Cd7HgS8 (P3m1) by PET-MAD-S 1.6 (machine-learned potential) => volume 25 Å³/atom
SiSe$_2$ (silicon diselenide) (I4/mcm) by rev-vdW-DF2 => volume 30 Å³/atom [lab value: SiSe2 (Ibam): volume 28.28 Å³/atom (diffraction)]
Mg$_3$HgTe$_4$ (P-43m), at p = 4 GPa by r²SCAN => volume 31 Å³/atom
InGa$_3$As$_3$N (Pm), uniaxial strain ∥ [001]: +2.4% by PET-MAD-S 1.6 (machine-learned potential) => volume 21 Å³/atom
BaSrTe$_2$ (P4/mmm) by r²SCAN => volume 41 Å³/atom
Hf5GeN8 (R-3m) by mBEEF => volume 13 Å³/atom
Nb$_3$Se (Pm-3n) by LDA => volume 16 Å³/atom
PdPtTe$_2$ (Pmmm) by r²SCAN => volume 27 Å³/atom
K$_2$TlTaSe$_4$ (I-42m) by PET-OMat-S (machine-learned potential) => volume 34 Å³/atom
YSH (P63/mmc), -2% biaxial strain in the (11-20) plane by SCAN+rVV10 => volume 15 Å³/atom
LaZn$_2$AlGe (Imm2) by r²SCAN => volume 20 Å³/atom
litharge (lead(II) oxide), (110) in-plane biaxial strain of +1.5% by LDA => volume 20 Å³/atom [lab value: unstrained PbO (P4/nmm): volume 19.83 Å³/atom (295 K, diffraction)]
Pb$_3$SnS$_4$ (P4/mmm) by PBEsol => volume 25 Å³/atom
NaAuZn$_2$Sn (I4mm) by SevenNet-l3i5 (machine-learned potential) => volume 22 Å³/atom
AgCuV2O4 (P-6m2) by HSE03 (remark: doubtful: it relaxed to a cell whose proportions differ from the given one's by over 8%) => volume 12 Å³/atom
CdSiN$_2$ (I-4m2) by TM => volume 19 Å³/atom